First-principles data

[PBEsol] La2LuScO6 (P-6m2): mean atomic volume = 15.3 Å3/atom
[r2SCAN] Lu2TiO5 (Cmcm): mean atomic volume = 13.9 Å3/atom
[r2SCAN] CsKTe (P4/nmm): mean atomic volume = 47.9 Å3/atom
[PBEsol] Cs2AuH5 (I4mm): mean atomic volume = 22.2 Å3/atom
[PBEsol] HfTiNi2 (R-3m): mean atomic volume = 14.7 Å3/atom
[HSE06] InGa2P2Sb (Imm2): mean atomic volume = 24.7 Å3/atom
[HSE06] TeO3 (R-3c): mean atomic volume = 11.5 Å3/atom [measured: volume 11.35 Å³/atom (diffraction)]
[r2SCAN] Sc2Mo2BC2 (P1): mean atomic volume = 13.4 Å3/atom
[r2SCAN] La2PtGa (P21/m): mean atomic volume = 26.9 Å3/atom
[rVV10] HfMn2Al4 (I4/mmm): mean atomic volume = 15.1 Å3/atom
[HSE06] Pd5O8 (F-43m): mean atomic volume = 12.6 Å3/atom
[r²SCAN+D3(BJ)-ATM+SOC] CuAlGe (F-43m): mean atomic volume = 15.6 Å3/atom